YbAs (Fm-3m): calculated and measured properties

Volume: measured: 23.12 Å³/atom (diffraction) | calculated: r2SCANh 24.39 Å³/atom; optB86b-vdW 23.73 Å³/atom; HSE06+D3 22.9 Å³/atom; r2SCAN0 24.85 Å³/atom; PBE 24.46 Å³/atom; HSE06 24.31 Å³/atom; LDA 22.22 Å³/atom; r2SCAN-L 24.35 Å³/atom; rVV10 24.76 Å³/atom; revPBE 25.19 Å³/atom; revTPSS 23.43 Å³/atom; PBE0 25.37 Å³/atom; r2SCAN+rVV10 23.71 Å³/atom; r2SCAN 24.09 Å³/atom
Lattice constant a: measured: 5.698 Å (NaCl type) | calculated: r2SCAN+D3 5.737 Å; vdW-DF3-opt2 5.749 Å; r2SCAN+D4 5.755 Å; PBE0 5.877 Å; r2SCAN-L 5.797 Å; RPBE 5.884 Å; OFR2 5.712 Å; PBE 5.806 Å; LDA 5.623 Å; revPBE+D3 5.684 Å; PBEsol 5.696 Å; r2SCAN 5.777 Å; optB88-vdW 5.788 Å; HSE06 5.794 Å
Formation energy: measured: -61.8 kcal/mol, or -1.34 eV/atom (formation enthalpy, NaCl structure) | calculated: PBE+D3 -1.182 eV/atom; PBE0 -0.891 eV/atom; B3LYP -0.95 eV/atom; revPBE -1.065 eV/atom; HSE06 -1.07 eV/atom; r2SCAN -1.404 eV/atom; r2SCAN+rVV10 -1.433 eV/atom; SCAN -1.301 eV/atom; rVV10 -1.135 eV/atom; PBE -1.135 eV/atom; PBEsol -1.183 eV/atom; r2SCAN+rVV10, corrected for spin-orbit coupling -1.494 eV/atom; LDA -1.219 eV/atom; AM05 -1.144 eV/atom